Calculated properties

Crystal & Space group & Case & Method & Result & experiment \\
\hline
BaSi2 & P6/mmm & (11-21) surface plane & DFT (PBE) & γ_surf 0.42 J m-2 & - \\
Hg3O2F2 & I2_13 & - & r2SCAN+rVV10 & total magnetic moment per atom 0.00 μB/atom & - \\
B2 RuGa & Pm-3m & - & DFT (PBE) & ρ 10.22 g cm⁻³; crystal binding energy relative to isolated atoms 4.96 eV per atom; density of states at the Fermi level 0.96 per eV per atom & - \\
scheelite-type SrCrO4 & - & - & HSE06 hybrid DFT & calculated bandgap 3.84 eV & SrCrO4 (monazite-type, P21/c): band gap = 2.45 eV (optical absorption) \\
(HF)2(HBr)2 structure & - & - & counterpoise-corrected MP2/CBS with CCSD(T) correction for pairs and strains & Eb per molecule 14.8 kJ mol⁻¹ & - \\
RbBiCo2O6 & R-3 & - & r2SCAN meta-GGA & total magnetic moment per atom 0.00 μB/atom & - \\
RbNaZnO2 & C2/c & - & r2SCAN meta-GGA & total magnetic moment per atom 0.00 μB/atom & - \\
Cd PKA in GaAs (ε = +0.5%) & - & - & VASP (LDA) & displacement threshold energy 7.83 eV; critical electron energy for knock-on displacement 308 keV; Frenkel pair formation energy 3.46 eV; barrier for return to the original site 0.297 eV & - \\